When HfV2O6 (#12) is calculated with HSE, the thermal-conductivity-weighted median phonon mean free path at 300 K from HSE06 BTE calculations is 36.8 nm and the relative contribution of four-phonon processes to the scattering of heat-carrying modes at 300 K, from the Boltzmann transport equation with HSE06 is 8.3 %.
We ran HSE on delafossite LuAgO2 and found that its formation energy from the elements is -2.34 eV per atom.
When Mn3Al2Si3O12 (#230) is calculated with r2SCAN+U, the B_0 is 179 GPa. In the lab, it shows a bulk modulus of 177.6 GPa (isothermal).
We ran r²SCAN on LaPd4Te2 (P42/mnm) and found that its intrinsic resistivity at 300 K is 95.2 μΩ cm.
We ran r2SCANh on Li5TaO5 (#12) and found that its calculated bandgap is 5.22 eV.
When Hf4ZrN5 (#87) is calculated with r²SCAN, the absolute reflectance anisotropy between polarizations at 633 nm is 1 points, the mean interband contribution to Im ε between 800 and 2500 nm is 16.1, the mean absorption cross section per unit volume of a small sphere in water at wavelengths from 700 to 1350 nm is 0.6 μm² per μm³ and the mean absorption cross section per unit volume of a small sphere in water at wavelengths from 400 to 700 nm is 67.5 μm² per μm³.
When the (110) facet of K4RuO5 (#5) is calculated with r²SCAN (remark: may be polar), the surface energy σ is 0.32 J/m2.
When IrSbSe4 (#2) is calculated with r2SCAN+rVV10, the cell volume per atom is 23.6 Å³/atom.
When K2Te2 (#194) is calculated with r²SCAN, the formation energy from the elements is -1.02 eV per atom.
We ran G₀W₀@r2SCAN (with r2SCAN's spin-orbit coupling added) on Mg2Ga2Se2S3 (P-3m1) and found that its calculated direct QP gap (G₀W₀+SOC) is 3.01 eV and its lowest direct bandgap relative to the fundamental bandgap (one-shot GW with spin-orbit interaction) is 0.00 eV.
We ran r²SCAN on Ba12Ir2Au5 (#12) and found that its magnetization M is 0.00 μ_B/atom.
We ran r2SCAN with independent particles and HSE06's gap on Sr3GeO5 (P4/ncc) and found that its Abbe number (ν_d) is 44.3, its polarization anisotropy of the absorption onset is 0.03 eV, its electronic contribution to the relative permittivity at the independent-particle level is 3.12, its theoretical maximum solar cell efficiency for a film 500 nm thick is 0.0 % and its abs. coeff. (589 nm) is 0.00 per μm.